Simulation summary

compound  symmetry  case  functional  V/N [Å³/atom]  expt.
YTaGa  P4/nmm  -  DFT-r2SCAN  22  -
orthorhombic Fe7Ni  Pmmm  -  DFT-PBEsol  11  -
rhombohedral BaCrF6  R-3m  spins alternating (10-10) planes  DFT-r2SCAN  14  BaCrF6 (R-3m): volume = 13.83 Å³/atom (diffraction)
In5Ga3As8  C2/m  -  DFT-r2SCAN  21  -
monoclinic HfZrB  P2/m  -0.8% biaxial strain in the (001) plane  DFT-PBEsol  16  -
orthorhombic VZr2NbO8  Cmm2  -  DFT-r2SCAN  12  -
ScRh4Al3  R-3m  -  r2SCAN+SOC  14  -
monoclinic SnBiTe3  P21/m  -  optB88-vdW  36  -